Simulation summary

formula & space group & case & method & result & lab value \\
\hline
hexagonal SrO & P6$_{3}$/mmc & (11-20) in-plane biaxial strain of -2% & r2SCAN & volume per atom 16.6 Å3/atom & unstrained SrO (Fm-3m): volume = 14.99 Å³/atom (diffraction) \\
orthorhombic K$_{4}$Au$_{2}$PBi & Amm2 & +2% strain applied along the [100] axis & LDA & calculated band gap E$_{g}$ 0.87 eV & - \\